Computed values

crystal, space group, case, theory, theoretical VBM–CBM gap [eV], lab value
antifluorite dilithium sulfide, -, at a pressure of 5 GPa, PBEsol, 3.12, -
ordered AlAs0.75Sb0.25, "I-42m, #121", -, HSE06, 1.80, -
hexagonal diamond elemental silicon, "P6_3/mmc, #194", -, GFN1-xTB (tight binding), 0.47, "band gap 1.2 eV (4-layer polytype, optical transmission)"
K2BrF, P4/mmm, -, HSE06@PBE, 6.15, -
NaCl-type sodium iodide, -, at a pressure of 1 GPa, HSE06@PBE, 4.82, NaI (Fm-3m) at ambient pressure: band gap 5.9 eV
HfO8Sn3, "Immm, #71", -, HSE06@PBE, 3.49, -
zinc monoxide, -, -, mBJ, 2.63, band gap 3.25 eV
zinc-blende GaP, F-43m, -, HSE06, 2.28, band gap 2.24 eV (p-type)
zinc-blende ZnSe, F-43m, +1% biaxial strain in the (111) plane, GW (G0W0 from PBE), 2.25, unstrained ZnSe (F-43m): band gap 2.7 eV (bulk)
beryllium telluride, "F-43m, #216", -, PBE, 1.96, band gap 2.7 eV (zincblende)
As2HgO6, "P-31m, #162", -, HSE06@PBE, 2.39, -
ordered Sn0.25Si0.75, "P-4m2, #115", -, GW (G0W0 from PBE), 0.60, -
ordered In0.5Al0.5P, "P-4m2, #115", under uniaxial strain of +0.8% in the [110] direction, PBE, 1.54, "In0.5Al0.5P (alloy, F-43m): smallest direct gap 2.69 eV (film, 5 K)"
O3-sodium cobalt oxide, -, at a pressure of 5 GPa, PBEsol, 0.89, -
cubic strontium dichloride, -, -, HSE06, 6.75, band gap 7.5 eV (Cl K and L2)
diamond cubic elemental tin, -, "biaxial ε∥ = +0.8%, (110) plane", r2SCAN+SOC, 0.00, "unstrained Sn (α, Fd-3m): band gap 0.0 eV (0 K)"
zincblende boron monophosphide, "F-43m, #216", under uniaxial strain of -1% in the [111] direction, HSE06, 1.96, "unstrained BP (adamantine, F-43m): band gap 2.0 eV (300 K)"
CaF2, Fm-3m, "-1.5% biaxial strain in the (001) plane, other dimensions held", HSE06, 9.64, "unstrained CaF2 (Fm-3m): band gap 11.6 eV (band edge from absorption shoulder above the 11.2 eV exciton peak, VUV optical spectroscopy)"
O3-NaO2Sc, -, at a pressure of 8 GPa, GW (G0W0 from PBEsol), 6.51, -
half-Heusler hafnium nickel stannide, -, -, GW (G0W0 from LDA), 0.76, "band gap 0.22 eV (half-Heusler, approximate, undoped)"
CN2TaW2, "P-6m2, #187", -, LDA, 0.00, -
LaNbS4, C2/c, -, r2SCAN, 0.79, -
Ba2CuO2Br, R-3m, on the lattice of Ba2CuO2Cl, HSE06, 3.79, -
GaHSnSr, "P3m1, #156", "biaxial ε∥ = -0.8%, (0001) plane", HSE06@PBE, 0.92, -